DFT results

RbIn3C5 in Amm2
functional: DFT (PBEsol)
mean atomic volume: 26.3 Å^3/atom

SnGeO4 in I41md, +3% biaxial strain parallel to (001)
functional: revPBE+D3
mean atomic volume: 11.9 Å^3/atom

Si3Ge2Sn in Imm2
functional: GFN1-xTB (tight binding)
mean atomic volume: 24.2 Å^3/atom

Co3Cu4Al in P3m1
functional: DFT (PBEsol)
mean atomic volume: 11.4 Å^3/atom

Sr2SnTiO6 in P4/mmm
functional: MACE-MPA-0 (machine-learned potential)
mean atomic volume: 13.0 Å^3/atom

CuMnAsO4 in Pnma
functional: PBE+U
mean atomic volume: 12.9 Å^3/atom

Ba2OBr2 in Ibam
functional: vdW-DF-cx
mean atomic volume: 30.8 Å^3/atom

Co2AgAl in Fm-3m
functional: EAM (force field)
mean atomic volume: 13.8 Å^3/atom

CoPdSi4 in I41/amd
functional: DFT (PBEsol)
mean atomic volume: 14.0 Å^3/atom

MgZnO2 in Pmn21
functional: PET-OMat-S (machine-learned potential)
mean atomic volume: 12.3 Å^3/atom

zinc-blende BP
functional: PET-OMat-S (machine-learned potential)
mean atomic volume: 11.7 Å^3/atom
lab value: volume = 11.68 Å³/atom (diffraction)

Ru3O4 in Fd-3m
functional: DFT (PBE)
remark: doubtful
mean atomic volume: 11.6 Å^3/atom

GdIr3 in Pm-3m
functional: r2SCAN meta-GGA
mean atomic volume: 16.6 Å^3/atom

MoV in Cmmm
functional: MACE-MPA-0 (machine-learned potential)
mean atomic volume: 14.7 Å^3/atom

HfZrO4 in P21/m, -0.5% biaxial strain in the (010) plane
functional: PET-MAD-S 1.6 (machine-learned potential)
mean atomic volume: 11.1 Å^3/atom

face-centered cubic Ru
functional: GFN1-xTB (tight binding)
mean atomic volume: 14.0 Å^3/atom
lab value: Ru (P63/mmc): volume = 13.57 Å³/atom (diffraction)

CaPbNb2O6 in Amm2, uniaxial strain ∥ [100]: -1.5%
functional: DFT (PBEsol)
mean atomic volume: 12.6 Å^3/atom

VW2Si6 in Fmmm
functional: optB86b-vdW
mean atomic volume: 13.4 Å^3/atom

La3Tl in Pm-3m, +1% biaxial strain parallel to (001)
functional: PET-MAD-S 1.6 (machine-learned potential)
mean atomic volume: 32.8 Å^3/atom
lab value: unstrained La3Tl (Pm-3m): volume = 32.39 Å³/atom (diffraction)

BaSrAs4O12 in P2/m
functional: DFT (PBEsol)
mean atomic volume: 13.2 Å^3/atom

Ga4NPAs2 in Aem2
functional: PET-OMAD-S+D3(BJ) (machine-learned potential)
mean atomic volume: 18.1 Å^3/atom

CrTi4NbN6 in P-3m1, uniaxial strain ∥ [0001]: +0.5%
functional: DFT (PBEsol)
mean atomic volume: 9.4 Å^3/atom

TiCoCuAl in P4mm, uniaxial strain ∥ [100]: -0.5%
functional: DFT (PBEsol)
mean atomic volume: 12.6 Å^3/atom

Si2C3 in I-4m2, uniaxial strain ∥ [001]: +2.4%
functional: GFN1-xTB (tight binding)
mean atomic volume: 10.1 Å^3/atom

GeSiO4 in P-6m2, 8 GPa
functional: r2SCAN meta-GGA
mean atomic volume: 17.8 Å^3/atom

ScNbMo2Fe2 in Imm2, +1% uniaxial strain along [010]
functional: DFT (PBE)
mean atomic volume: 15.5 Å^3/atom

La3Y3TaNbS14 in P1
functional: MACE-MPA-0 (machine-learned potential)
mean atomic volume: 23.9 Å^3/atom

TiMo in Cmmm, uniaxial strain ∥ [010]: -2.4%
functional: SevenNet-l3i5 (machine-learned potential)
mean atomic volume: 16.0 Å^3/atom

InGaAlP3 in Cm, at 2 GPa
functional: PBEsol+D3(BJ)
mean atomic volume: 21.2 Å^3/atom

ScGaN2 in R-3m, +0.75% uniaxial strain along [0001]
functional: MACE-MPA-0 (machine-learned potential)
mean atomic volume: 10.6 Å^3/atom

Ga4SeS3 in P3m1
functional: PBE+D3(BJ)
mean atomic volume: 22.5 Å^3/atom

Cs2HgBiF6 in Fm-3m, 3 GPa
functional: DFT (PBEsol)
mean atomic volume: 20.5 Å^3/atom